Q: What does PBE+U give for Mn5PrSr4O15 (C2/m)?
A: The volume per atom is 12 A^3/atom.

Task: estimate the PBE+D3(BJ) result for Si2CGe (P-4m2) ((001) biaxial strain, ε = -2%).
Answer: volume per atom 15 A^3/atom

Q: What does PBEsol give for NbLi2AsO6 (R3)?
A: The volume per atom is 10 A^3/atom.

Q: What does rigid-ion Morse (force field) give for ZnNiO2 (Cm) (remark: not the ground state)?
A: The volume per atom is 12 A^3/atom.

Q: What does PET-OMat-S (machine-learned potential) give for SnIr2 (P63/mmc) (pressurized to 10 GPa)?
A: The volume per atom is 16 A^3/atom.

Task: estimate the PBEsol result for AlTiC2 (P4/mmm).
Answer: volume per atom 10 A^3/atom

Task: estimate the PBEsol result for NbZrBa2O6 (P4/mmm).
Answer: volume per atom 14 A^3/atom

Q: What does PBEsol give for rhombohedral GeSe?
A: The volume per atom is 22 A^3/atom.
As measured, GeSe (Pnma) has a volume of 22.91 Å³/atom (diffraction).